First-principles data

W2MoGeSi5 (Cm) by r²SCAN => electronic DOS in a window of about ±0.2 eV centered on the Fermi energy 0.081 states/eV per atom
MnTe (manganese telluride) (Fm-3m), ε_biax = +0.5% in the (111) plane by RPBE (remark: not the ground state) => magnetic moment 2.4 μB per atom
ordered Hf0.75Zr0.25O2 (Cmmm), at 15 GPa by PBE0@PBE => theoretical minimum direct band gap 6.273 eV
perovskite-type BInSc3 by BLYP => V/N 21 Å³ per atom [experimental value: volume 18.96 Å³/atom (diffraction)]
trirutile O6Ta2Zn by PET-OMat-S (machine-learned potential) => second-order elastic constant C44 69.30 GPa, Poisson's ratio from the Hill-averaged bulk and shear moduli 0.308, longitudinal sound velocity vl (polycrystalline) 5.963 km/s, transverse acoustic velocity vT in polycrystalline form 3.141 km/s, Debye characteristic temperature from elastic data 458.5 K
BiInSe3 (bismuth indium selenide), free-standing 2D crystal, in-plane uniaxial ε = +3.6%, ⊥ shortest lattice translation by HSE06@PBE => ionization potential (IP) 6.1 eV
CoAuCu2Zn4 intermetallic (Pmmm) by WC => electronic DOS in a window of about ±0.2 eV centered on the Fermi energy 0.440 states/eV per atom
YPtSb (F-43m) by PBEsol => theoretical bandgap energy 0.4 eV [experimental value: band gap 0.16 eV (high-temperature resistivity)]
Li3As (lithium arsenide) (Fm-3m) by PET-OMat-S (machine-learned potential) => incompressibility 39 GPa
ordered Ge1.5Si1.5N4 (Pm), -1.5% axial strain in the [010] direction by LDA => theoretical minimum direct band gap 3.494 eV
CoAg3Cu2 intermetallic (P4mm), at 1.5 GPa by PBE => V/N 15 Å³ per atom
B12BaSi (P4/mmm) by SevenNet-l3i5 (machine-learned potential) => formation energy from the elements 0.0 eV atom⁻¹
MnCl2 (manganese chloride) (C2/m) by vdW-DF-cx => magnetic moment 0.0 μB per atom
MnS (R-3m), -0.8% uniaxial strain along [0001] by revPBE+U => magnetic moment 0.0 μB per atom
Hf5FeBi3 intermetallic (P6_3/mcm) by PBE => theoretical lowest unoccupied minus highest occupied band energy on the Brillouin-zone sampling grid (can exceed the band gap, 0 if smaller than 0.1 eV) 0.00 eV
C4GeSnV4 (Imm2) by PBEsol => mass density 5.329 g cm⁻³, average nearest-neighbor distance 2.005 angstrom, cell parameter a 3.232 angstrom, b lattice parameter 3.282 angstrom, unit-cell edge length c 26.04 angstrom, average distance from the V site to its first coordination shell 1.936 angstrom
MoS2Te2W (P3m1), ε_biax = -1% in the (0001) plane by PBE+D3(BJ) => cell parameter a 3.280 angstrom, unit-cell edge length c 25.93 angstrom, mass density 8.237 g cm⁻³, average nearest-neighbor distance 2.536 angstrom, shortest center-to-vertex distance in the S coordination polyhedron 2.409 angstrom, first-shell S bond distance (max.) 2.434 angstrom
Rb2SnF6 (rubidium tin fluoride) (P-3), [0001]–[1-100] shear strain: +1.8% by PBE => ΔE vs. the undeformed cell 0.113 meV per atom, σ_shear 0.116 GPa
blue gold (AuIn2) by PBEsol => electronic DOS in a window of about ±0.2 eV centered on the Fermi energy 0.349 states/eV per atom, avg. Fermi velocity vF 11.32 10⁵ m/s, melting temperature 736.3 K [experimental value: melting point 817 K]
zinc blende Si0.5Ge0.5 (F-43m), at 2 GPa by HSE06@PBE => theoretical minimum direct band gap 3.033 eV
BiNa2O6Sb (R3), ε_biax = +1% in the (0001) plane by r²SCAN => cell parameter a 5.512 angstrom, unit-cell edge length c 15.71 angstrom, mass density 5.696 g cm⁻³, average nearest-neighbor distance 2.087 angstrom, shortest center-to-vertex distance in the Bi coordination polyhedron 2.110 angstrom, first-shell Bi bond distance (max.) 2.153 angstrom
CFKO3Sr (P-6m2), +1.5% axial strain in the [0001] direction by PBEsol => ΔE vs. the undeformed cell 0.873 meV per atom, uniaxial stress σ (positive in tension) 1.406 GPa
SrTiGa4 intermetallic (P6/mmm) by PBEsol => formation energy from the elements -0.3 eV atom⁻¹
MgHgZn3S5 (magnesium mercury zinc sulfide) (R3m) by LDA => theoretical minimum direct band gap 0.941 eV